Calculated properties

formula  symmetry  observed  theory  result
LiAlSe2  Pna21, orthorhombic  band gap 3.6 eV (powder, optical band gap)  evGW0 from r2SCAN  minimum vertical QP gap in eigenvalue-only self-consistent GW with fixed W (evGW0) 5.21 eV
LiY2AlO  P4/mmm, tetragonal  -  DFT (r2SCAN)  bulk modulus B0 79 GPa
MnGa2F6  Pnma, orthorhombic  -  r2SCAN+U  crystal density 3.92 g cm⁻³; energy above the convex hull of competing phases 74 meV atom⁻¹
NaCl-type BaTe  -  -  hybrid DFT (HSE06)  calculated minimum direct band gap 2.75 eV